Computed values

CuIn2 (Fm-3m) / HISS / DOS near EF (about ±0.2 eV): 0.277 states/eV per atom / avg. Fermi velocity vF: 15.70 10⁵ m/s
orthorhombic BaSr3SnGe3 (Pmm2, no. 25) / vdW-DF-cx / DOS near EF (about ±0.2 eV): 0.347 states/eV per atom
Ti2Ru (P4/mmm) / HSE06 / DOS near EF (about ±0.2 eV): 0.580 states/eV per atom
Nb3Ta2Mo2 (R-3m) / r2SCAN / DOS near EF (about ±0.2 eV): 0.941 states/eV per atom
trigonal MgIr2Sn2 (P-3m1, no. 164) / vdW-DF-cx / DOS near EF (about ±0.2 eV): 0.400 states/eV per atom
PtSb2 (Fm-3m) / optB88-vdW / DOS near EF (about ±0.2 eV): 0.360 states/eV per atom / avg. Fermi velocity vF: 7.194 10⁵ m/s
YNiRh (P-6m2), on the lattice of YNiCu / BEEF-vdW / DOS near EF (about ±0.2 eV): 0.401 states/eV per atom / avg. Fermi velocity vF: 2.424 10⁵ m/s / largest atomic spin magnetic moment: 0.000 Bohr magnetons
tetragonal Zr4CoPd (P4/mmm, no. 123), at the lattice parameters of Ti4CoPd / HSE06 (remark: doubtful: the cells may be in different spin or electronic states, so their differences needn't come from the stated change) / DOS near EF (about ±0.2 eV): 0.507 states/eV per atom
orthorhombic W2RuNi (Pmm2, no. 25), uniaxially strained by +2% along [001] / r²SCAN-L (remark: doubtful: the average over energy may be far from the value at the Fermi level itself, and can even change the other way) / DOS near EF (about ±0.2 eV): 0.972 states/eV per atom
platinum, uniaxially strained by +2% along [001] / SCAN / DOS near EF (about ±0.2 eV): 1.609 states/eV per atom / avg. Fermi velocity vF: 4.698 10⁵ m/s / orientationally averaged unscreened plasma frequency: 9.285 eV / unscreened plasma energy in the basal plane: 9.308 eV / bare c-axis plasma frequency ωp,c: 9.239 eV / ρ0λ averaged over transport directions: 3.541 10⁻¹⁶ Ω m²; vs measured: unstrained Pt (Fm-3m): plasma energy 5.15 eV (Drude fit by eye to infrared optical constants), plasma energy 5.1 eV
trigonal NiAu2AgIn (P3m1, no. 156) / r²SCAN+rVV10 / DOS near EF (about ±0.2 eV): 0.469 states/eV per atom
CaCuGa6 (P4/mmm) / optB86b-vdW / DOS near EF (about ±0.2 eV): 0.206 states/eV per atom
cubic NbVMo2 (F-43m, no. 216) / mBEEF / DOS near EF (about ±0.2 eV): 0.689 states/eV per atom / avg. Fermi velocity vF: 6.639 10⁵ m/s
TaAl3 (P4/mmm) / WC / DOS near EF (about ±0.2 eV): 0.400 states/eV per atom / avg. Fermi velocity vF: 6.049 10⁵ m/s
orthorhombic TaPt2 (Cmcm, no. 63) / OFR2 / DOS near EF (about ±0.2 eV): 0.385 states/eV per atom
tetragonal ZrTiZn2Cu2In2 (P-4m2, no. 115) / HSE06 / DOS near EF (about ±0.2 eV): 0.376 states/eV per atom